DFT results

Within OFR2, a neutral Nb-site vacancy in Nb₂CuC (space group P6₃/mmc, #194) (32-atom cell, from the pure elements) (remark: doubtful: it includes the strain energy of another functional's geometry) is found to have an energy of formation of 3.51 eV.

Within r2SCAN, a neutral Te-on-Cd antisite (site 3 of 4) in Cd₄Zn₂S₅Te (space group Cm, #8) (24-atom cell) is found to have a mean radial displacement of the defect's first coordination shell (positive outward) of 0.124 Å and a maximum atomic displacement in the host lattice of 0.303 Å.

Within r2SCAN, Re substituting for Cd in zinc-blende CdTe (space group F-43m) (1 in 16) (remark: doubtful) is found to have a calculated widest DOS gap near the Fermi level E_F of 0.687 eV. Measurements on undoped CdTe (F-43m) find a band gap of 1.44 eV.

Within PBEsol, Ti replacing vanadium (8-fold site) in V₅B₂C (space group I4/mcm, #140) (5% Ti) is found to have an electronic DOS in a window of about ±0.4 eV centered on the Fermi energy of 0.531 states/eV per atom.

Within PBEsol, Nb replacing Mo in tetragonal Sr₂FeMoO₆ (space group I4/m, #87) (1 in 4) is found to have a substitution energy E_sub of -2.26 eV.

Within r2SCAN, a neutral Si-site vacancy (next to 2 C) in Ge₃Si₄C₃ (space group Cm, #8) (30-atom cell) is found to have a maximum atomic displacement in the host lattice of 1.941 Å.

Within r²SCAN+D4, Sr₄As₂Te (space group Fd3̄m, #227) is found to have a formation energy per atom of -1.47 eV atom⁻¹.

Within MACE-MPA-0 (machine-learned potential), the (11-20) surface of MgCd4S5 (space group R3m) (4.1 Å film) is found to have an E_surf of 0.29 J/m^2.

TiCoP (0 0 1) (space group Pnma, #62) (10.2 Å film) was studied in r²SCAN+rVV10, where its E_surf equals 3.12 J/m^2.

MgMnSi (1 0 0) (space group P4/nmm, #129) (5.7 Å film) was studied in HSE06 (remark: doubtful: the result may owe much to the strain of another method's geometry), where its magnetization M equals 1.22 μ_B/atom.

Within HSE06, the (100) surface of Pb3O4 (space group Pbam) (10.2 Å film) is found to have a conduction band minimum below the vacuum level of 4.28 eV.

Within HSE06, Mg₃Y₃Zn₂Al (101̄0) (space group P6̄2m, #189) (6.6 Å film) is found to have a vacuum work function of 3.10 eV.

Within HSE12+SOC, CaWO₄ (0 1 0) (space group P2/c, #13) (5.8 Å film) is found to have a calculated energy gap of 6.54 eV.

A neutral vanadium-site vacancy in TaV₂W₃ (space group P4/mmm, #123) (24-atom cell) was studied in HSE03, where its electronic DOS in a window of about ±0.4 eV centered on the Fermi energy equals 0.735 states/eV per atom.

Within HSE06, Zn2SSe (space group Pm) is found to have a calculated widest DOS gap near the Fermi level E_F of 2.595 eV and a calculated energy gap between occupied and unoccupied states of 2.595 eV.

Co₃Zn (space group R3̄m, #166) was studied in HISS, where its electronic DOS in a window of about ±0.2 eV centered on the Fermi energy equals 0.206 states/eV per atom, its electron spin polarization in an energy window around E_F equals -0.42 % and its highest spin moment of any atom equals 2.239 μB.

MgAg₂SiSe₄ (space group I4̄2m, #121) was studied in PBEsol, where its G_H equals 14.78 GPa, its VRH-averaged elastic modulus E equals 40.79 GPa, its second-order elastic constant C11 equals 69.45 GPa and its second-order elastic constant C12 equals 51.39 GPa.

Within r2SCAN, a (001)-cut slab of MoNi₂ (about 11 Å thick, with Co for the outermost Ni) is found to have a magnetization M of 0.65 μ_B/atom.

Ag₂ZnIn₂S₅ (0 1 0) (space group Cm, #8) (4.0 Å film) was studied in PBEsol, where its conduction band minimum below the vacuum level equals 4.15 eV.

Within r2SCAN, CdHg₂Te₃ (space group F222, #22) is found to have a calculated energy gap of 0.00 eV.

The neutral H interstitial in Sc₂Pt₉Zn (space group P4/mmm, #123) (24-atom cell, from the pure elements) was studied in LDA (remark: doubtful: it includes the strain energy of another functional's geometry), where its energy of formation equals -0.12 eV.

Within HSE06, a neutral Sn-on-Zn antisite in ZnGa₂SnN₄ (space group I4̄, #82) (40-atom cell, from the pure elements) (remark: doubtful: it includes the strain energy of another functional's geometry) is found to have an energy of formation of 3.67 eV.

Hf₈B₅C₃ (space group I4/mmm, #139) was studied in MS2, where its electronic DOS in a window of about ±0.4 eV centered on the Fermi energy equals 0.395 states/eV per atom.

Within LDA, Sc₂HfIn (1 1 0) (space group P4/mmm, #123) (9.2 Å film) is found to have a vacuum work function of 3.26 eV.

Within rigid-ion Morse (force field), pyroxene SrCoGe₂O₆ (0 0 1) (7.9 Å film) is found to have an E_surf of 1.13 J/m^2.

Co replacing Ir in TiIrPdCu (space group F4̄3m, #216) (1 in 8) was studied in LDA, where its electronic DOS in a window of about ±0.4 eV centered on the Fermi energy equals 0.417 states/eV per atom, its total spin magnetic moment of the cell equals 0.003 μB and its highest spin moment of any atom equals 0.001 μB.

The (001) surface of α-CsReO4 (space group I41/amd) (11.0 Å film) was studied in LDA, where its conduction band minimum below the vacuum level equals 3.51 eV.

A neutral O-site vacancy in Ba₂YHfO₆ (space group Fm3̄m, #225) (40-atom cell, from the pure elements) was studied in SevenNet-0 (machine-learned potential), where its energy of formation equals -0.30 eV.

Within HSE06, a neutral Zr-site vacancy in ZrCuSn (space group P6₃mc, #186) (36-atom cell, from the pure elements) (remark: doubtful: it includes the strain energy of another functional's geometry) is found to have an energy of formation of 1.71 eV.

Within PBEsol, the (010) surface of TlGaO2 (space group Ima2) (8.0 Å film) is found to have an ionization energy of 4.69 eV.

Within PBEsol, MnAl (1 1 0) (space group Pm3̄m, #221) (6.2 Å film) is found to have an electronic DOS in a window of about ±0.2 eV centered on the Fermi energy of 0.783 states/eV per atom, an electron spin polarization in an energy window around E_F of -47.60 % and a highest spin moment of any atom of 2.758 μB.

A neutral Sc-site vacancy (next to 11 H) in Sc₄H₁₁F (space group Cm, #8) (32-atom cell, from the pure elements) was studied in PBEsol, where its energy of formation equals 5.07 eV.